crystal & symmetry & method & result & observed \\
\hline
α-FeSO4 & - & r2SCANh & r2SCANh band gap 2.73 eV; minimum direct gap minus fundamental gap from r2SCANh 0.00 eV & - \\
Rb4Cr3Cl10 & P-1 & r2SCANh & r2SCANh band gap 3.10 eV; minimum direct gap minus fundamental gap from r2SCANh 0.00 eV & - \\
LaCoO3 & P-1 & r2SCANh & r2SCANh band gap 1.77 eV; minimum direct gap minus fundamental gap from r2SCANh 0.16 eV & LaCoO3 (R-3c): band gap = 0.3 eV (at an unstated temperature, by optical conductivity) \\
CuCrS2 & R3m & r2SCANh & r2SCANh band gap 1.44 eV; minimum direct gap minus fundamental gap from r2SCANh 0.55 eV & CuCrS2 (R3m): band gap = 0.83 eV (nanostructure, UV-vis-NIR absorption) \\
OsInGa2 & P21/c & r2SCANh & r2SCANh band gap 1.16 eV & - \\
MnB2O4 & P21 & r2SCANh & r2SCANh band gap 5.15 eV; minimum direct gap minus fundamental gap from r2SCANh 0.04 eV & - \\